DFT results

## MnCoAl2 (P4/mmm), +2.4% biaxial strain in the (110) plane
optB88-vdW results
magnetization M: 0.37 μB/atom

## pre-perovskite lead titanate, ε_biax = +1.5% in the (001) plane
PET-MAD-S 1.6 (machine-learned potential) results
volume per atom: 15.0 Å3/atom
measured: unstrained PbTiO3 (I4/m): volume 14.65 Å³/atom (293 K, diffraction)